First-principles data

Within revTPSS, BCo2 [I4/mcm] is found to have a DOS near EF (about ±0.4 eV) of 0.900 states/eV per atom, a DOS spin polarization near EF of -52.94 % and a max. atomic spin moment ms of 1.174 μ_B. When it is measured, the ordered moment is 0.8 μB (tetragonal CuAl2-type, for Co).
Within HISS, GeIr4Pd4Si3 [I4mm] is found to have a DOS near EF (about ±0.4 eV) of 0.304 states/eV per atom.
Within LDA, Ba2CoNPt [P4/mmm] (under an applied pressure of 6 GPa) is found to have a DOS near EF (about ±0.4 eV) of 0.512 states/eV per atom and a max. atomic spin moment ms of 0.446 μ_B.
Within r²SCAN+rVV10, Re2S7SeW2 [P3m1] (under an applied pressure of 2 GPa) is found to have a DOS near EF (about ±0.4 eV) of 0.451 states/eV per atom.
Within r²SCAN, Sn4P5N3 [R3] is found to have a DOS near EF (about ±0.4 eV) of 0.191 states/eV per atom.
C24H12Cl4N4O2S8 [P-1] (under an applied pressure of 2 GPa) was studied in optB88-vdW, where its DOS near EF (about ±0.4 eV) equals 0.072 states/eV per atom.
Au2Ba [Imma] (at the lattice parameters of BaHg2) was studied in PBEsol, where its DOS near EF (about ±0.4 eV) equals 0.342 states/eV per atom.
AlIrRhZn [P4222] was studied in mTASK (remark: doubtful), where its DOS near EF (about ±0.4 eV) equals 0.264 states/eV per atom.
Within PBEsol, RuRh2In3 [I4/mmm] (+2.25% biaxial strain in the (001) plane) is found to have a DOS near EF (about ±0.4 eV) of 0.376 states/eV per atom, an E_strained − E_unstrained of 12.22 meV/atom and a half-trace of the in-plane stress tensor (compression negative) of 5.468 GPa.
Within PBEsol, Rh12V3Zr [Im-3m] is found to have a DOS near EF (about ±0.4 eV) of 0.748 states/eV per atom.
CsF6HgLi [P-31c] was studied in vdW-DF3-opt2, where its DOS near EF (about ±0.4 eV) equals 0.602 states/eV per atom.
Within PBEsol, CoMnNi2 [Pmmm] ((001) plane strained biaxially by +1.5%, remaining dimensions unchanged) is found to have a DOS near EF (about ±0.4 eV) of 1.277 states/eV per atom, a max. atomic spin moment ms of 2.959 μ_B, an E_strained − E_unstrained of 7.013 meV/atom and a half-trace of the in-plane stress tensor (compression negative) of 6.905 GPa.
AlFeMn7Ta3 [P3m1] was studied in r²SCAN, where its DOS near EF (about ±0.4 eV) equals 0.860 states/eV per atom, its DOS spin polarization near EF equals 28.10 % and its max. atomic spin moment ms equals 1.908 μ_B.
Within PBEsol, AuCu3-type Al3Pu ((001)-plane biaxial strain: +1.5%) is found to have a DOS near EF (about ±0.4 eV) of 1.102 states/eV per atom, a highest zone-center phonon frequency of the computed cell of 287.4 cm-1, an E_strained − E_unstrained of 4.729 meV/atom and a half-trace of the in-plane stress tensor (compression negative) of 2.554 GPa.
Within rMS-RPBEl, HfTi2Zn2Al2 [C2/m] (+0.75% biaxial strain in the (001) plane) (remark: doubtful: the average over energy may be far from the value at the Fermi level itself, and can even change the other way) is found to have a DOS near EF (about ±0.4 eV) of 0.722 states/eV per atom.
AlS3Ti [Pnma] was studied in SOGGA, where its DOS near EF (about ±0.4 eV) equals 0.519 states/eV per atom, its DOS spin polarization near EF equals 86.37 % and its max. atomic spin moment ms equals 0.845 μ_B.
Within optB88-vdW, Fe5S8V [Pm] is found to have a DOS near EF (about ±0.4 eV) of 0.776 states/eV per atom.
Co2Pt5Zr [I4/mmm] (nonmagnetic calculation) was studied in r²SCAN, where its DOS near EF (about ±0.4 eV) equals 1.375 states/eV per atom and its E − E(FM start) equals 819.1 meV per Co atom.
AgAlPdZn [F-43m] was studied in HSE06, where its DOS near EF (about ±0.4 eV) equals 0.239 states/eV per atom.
Within HSE06, AlC2Cr2Ti [P63/mmc] (+2.25% [11-20]/[0001] shear strain) is found to have a DOS near EF (about ±0.4 eV) of 0.259 states/eV per atom, a DOS spin polarization near EF of 17.82 % and a max. atomic spin moment ms of 2.135 μ_B.
Within r²SCAN, Ba3Bi2Ni2O12Sr [P-4m2] is found to have a DOS near EF (about ±0.4 eV) of 0.175 states/eV per atom.
Within r²SCAN, C3NbTi3 [Cmcm] is found to have a DOS near EF (about ±0.4 eV) of 0.360 states/eV per atom, an arithmetic mean of the Voigt and Reuss shear moduli of 141.6 GPa, a Hill Young's modulus EH of 352.1 GPa, a polycrystalline Poisson's ratio ν (Hill average) of 0.243, a longitudinal sound velocity vl (polycrystalline) of 8.683 km/s and a transverse wave speed cT in a polycrystalline solid of 5.056 km/s.
Within r²SCAN, InSbSn [Cm] is found to have a DOS near EF (about ±0.4 eV) of 0.407 states/eV per atom.
Lu6ZnAl5 [Cmmm] was studied in PBEsol, where its DOS near EF (about ±0.4 eV) equals 0.465 states/eV per atom.
Co6Nb6Ta [R-3m] ((10-10)-plane biaxial strain: -0.75%) was studied in r²SCAN, where its DOS near EF (about ±0.4 eV) equals 0.979 states/eV per atom, its E_strained − E_unstrained equals 2.350 meV/atom and its half-trace of the in-plane stress tensor (compression negative) equals -3.414 GPa.
Cu6Ti5W [Cmmm] was studied in r²SCAN, where its DOS near EF (about ±0.4 eV) equals 0.939 states/eV per atom.
Within LDA, Co9Hf2Zr [R-3m] is found to have a DOS near EF (about ±0.4 eV) of 1.530 states/eV per atom.
Within LDA, C3In5P [P63mc] is found to have a DOS near EF (about ±0.4 eV) of 0.104 states/eV per atom.
Ba2Ir3O8 [C2/m] (+2.4% biaxial strain in the (001) plane, other dimensions held) was studied in r²SCAN (remark: doubtful: the average over energy may be far from the value at the Fermi level itself, and can even change the other way), where its DOS near EF (about ±0.4 eV) equals 0.454 states/eV per atom.
CdPbTe2 [C2/m] was studied in LDA, where its DOS near EF (about ±0.4 eV) equals 0.206 states/eV per atom.
Within PBEsol, CoPt4Ni3Si4 [Pm] (+3% biaxial strain in the (001) plane) is found to have a DOS near EF (about ±0.4 eV) of 0.344 states/eV per atom, an E_strained − E_unstrained of 19.14 meV/atom and a half-trace of the in-plane stress tensor (compression negative) of 7.899 GPa.
Ga4HgInTe8 [P-42m] was studied in LDA, where its DOS near EF (about ±0.4 eV) equals 0.345 states/eV per atom.